Q: What does HSE give for trigonal Ba2SbNbTe6 [P-3m1] (at 2 gigapascals)?
A: The computed band gap is 0.00 eV.

Task: estimate the mBJ result for defect chalcopyrite CdGa2Se4 ((001) biaxial strain, ε = +1.5%).
Answer: computed band gap 2.51 eV
Experiment gives unstrained CdGa2Se4 (I-4) a band gap of 2.43 eV.